First-principles data

Q: What does PBEsol give for tetragonal OsLaSi3 (I4mm, no. 107) (remark: without LO-TO splitting)?
A: The highest zone-center phonon frequency is 402 cm-1.

Q: What does rev-vdW-DF2 give for rhombohedral Te2As2S (R-3m, no. 166)?
A: The formation energy is -0.10 eV/atom.

Q: What does r²SCAN give for tetragonal Mg4PbSeTe4 (I4/mmm, no. 139) (at 4 GPa)?
A: The volume is 25.2 Å³/atom.

Q: What does r²SCAN give for trigonal ordered Sn0.125Ge0.125Si0.75 (P3m1, no. 156) (remark: without LO-TO splitting)?
A: The highest zone-center phonon frequency is 488 cm-1.

Q: What does HSE12s+SOC give for orthorhombic CuAuZr2 (Pmm2, no. 25)?
A: The density of states within about 0.2 eV of the Fermi level is 0.930 states/eV per atom and the mean Fermi velocity is 2.909 10⁵ m/s.

Task: estimate the PBEsol result for cubic GaZnPdCu (F-43m, no. 216).
Answer: density of states within about 0.2 eV of the Fermi level 0.278 states/eV per atom, mean Fermi velocity 11.60 10⁵ m/s, shear modulus (Hill average) 27.35 GPa, Young's modulus (Hill average) 77.37 GPa, elastic constant C11 156.0 GPa and elastic constant C12 148.5 GPa

Task: estimate the HSE06 result for tetragonal PtRuW2 (I4/mmm, no. 139).
Answer: formation energy -0.20 eV/atom

Task: estimate the MACE-MPA-0 (machine-learned potential) result for monoclinic AlGa3AsN3 (Pm, no. 6).
Answer: lowest optical phonon at the zone centre (negative if imaginary) 84.59 cm⁻¹

Q: What does MS0 give for CaSrMgMoO6 (F-43m)?
A: The calculated band gap is 2.37 eV.

Task: estimate the r²SCAN result for L12 TiIr3 (Pm-3m) (+2% biaxial strain in the (111) plane).
Answer: density of states within about 0.2 eV of the Fermi level 0.688 states/eV per atom, mean Fermi velocity 4.699 10⁵ m/s, energy relative to the unstrained cell 24.34 meV/atom and mean in-plane stress, positive in tension 12.93 GPa

Q: What does r²SCAN give for tetragonal InAgMg2Se4 (I-42m, no. 121) (+1.5% biaxial strain in the (100) plane, other dimensions held)?
A: The lowest optical phonon at the zone centre (negative if imaginary) is 49.07 cm⁻¹, the mean electronic relative permittivity is 5.593 and the long-wavelength refractive index (mean over directions) is 2.365.

Task: estimate the HSE06 result for cubic ordered Al0.25In0.75Se (Pm-3m, no. 221) (on the lattice of AlIn3Te4).
Answer: density of states within about 0.2 eV of the Fermi level 0.502 states/eV per atom

Task: estimate the r²SCAN result for In2AlGaN3As (Cm).
Answer: density of states within about 0.4 eV of the Fermi level 0.114 states/eV per atom and highest zone-centre vibration of the computed cell 576.0 cm⁻¹

Task: estimate the vdW-DF2 result for Y6In3PN2 (C2/m) (on the lattice of Sc6In3PN2).
Answer: density of states within about 0.4 eV of the Fermi level 0.444 states/eV per atom

Task: estimate the PBEsol result for Mg3ZnTe4 (P-43m) (+1.5% biaxial strain in the (111) plane).
Answer: volume 32.5 Å³/atom

Q: What does PBEsol give for TiAg2 (Cmcm) (remark: not the ground state)?
A: The volume is 16.3 Å³/atom.

Q: What does WC give for monoclinic Pb2AgYS4 (P2/m, no. 10)?
A: The mean electron effective mass is 0.28 m_e.

Q: What does LDA give for orthorhombic Al2Sc2InN5 (Imm2, no. 44)?
A: The calculated band gap is 2.05 eV.

Q: What does HSE06 give for hexagonal CrCoN2 (P63mc, no. 186) (on the lattice of CoMoN2)?
A: The calculated band gap is 0.00 eV.

Task: estimate the PBEsol result for monoclinic ordered In0.5Ga0.5As (Cm, no. 8).
Answer: lowest optical phonon at the zone centre (negative if imaginary) 38.74 cm⁻¹

Q: What does PET-OMat-S (machine-learned potential) give for orthorhombic CoZnTi4N2 (Amm2, no. 38) (-1.2% biaxial strain in the (010) plane)?
A: The volume is 12.0 Å³/atom.

Q: What does HSE06+D3 give for Na2TeI6 (P-31m) (on the lattice of Ag2TeI6)?
A: The mean distance to the nearest neighbour is 2.973 Å and the mean distance from the Na site to its 6 nearest neighbours is 3.111 Å.

Q: What does LDA give for SrZn2Bi2 (P-3m1)?
A: The lowest optical phonon at the zone centre (negative if imaginary) is 25.00 cm⁻¹.

Q: What does r²SCAN give for tetragonal Ga2RhRu (P4/mmm, no. 123)?
A: The elastic constant C13 is 158.4 GPa, the elastic constant C33 is 345.9 GPa, the elastic constant C44 is 106.5 GPa, the Poisson's ratio (Hill average) is 0.299, the longitudinal speed of sound in a polycrystal is 5.827 km/s and the transverse speed of sound in a polycrystal is 3.119 km/s.

Q: What does BEEF-vdW give for tetragonal MgSe (P42/mnm, no. 136)?
A: The lowest optical phonon at the zone centre (negative if imaginary) is 33.63 cm⁻¹.

Q: What does PET-OMat-S (machine-learned potential) give for orthorhombic InCo3Mn2 (Cmmm, no. 65)?
A: The lowest optical phonon at the zone centre (negative if imaginary) is 95.54 cm⁻¹.

Q: What does PBEsol give for monoclinic NbScO4 (P21/c, no. 14)?
A: The calculated smallest direct gap is 2.109 eV.
As measured, NbScO4 (monoclinic wolframite-type, P2/c) has a band gap of 4.8 eV (powder, UV-vis diffuse reflectance).

Task: estimate the r²SCAN result for monoclinic V2GaAlO8 (Cm, no. 8).
Answer: lattice constant a 11.83 Å, lattice constant b 3.613 Å, lattice constant c 6.464 Å, density 4.119 g/cm³, mean distance to the nearest neighbour 1.764 Å and β of the conventional cell 107.7 °

Q: What does PBEsol give for tetragonal Fe2YGeSi (I4mm, no. 107)?
A: The lowest optical phonon at the zone centre (negative if imaginary) is 146.0 cm⁻¹.

Task: estimate the HSE06 result for Heusler GaRu2V (remark: without LO-TO splitting).
Answer: highest zone-center phonon frequency 265 cm-1

Q: What does rMS-RPBEl give for tetragonal PdRh2Co (I-4m2, no. 119) (remark: doubtful: it includes the strain energy of another functional's geometry)?
A: The formation energy is 0.09 eV/atom.

Task: estimate the r²SCAN result for monoclinic VP4 (C2/c, no. 15) (-2.4% biaxial strain in the (100) plane).
Answer: density of states within about 0.2 eV of the Fermi level 0.421 states/eV per atom, energy relative to the unstrained cell 14.21 meV/atom and mean in-plane stress, positive in tension -6.340 GPa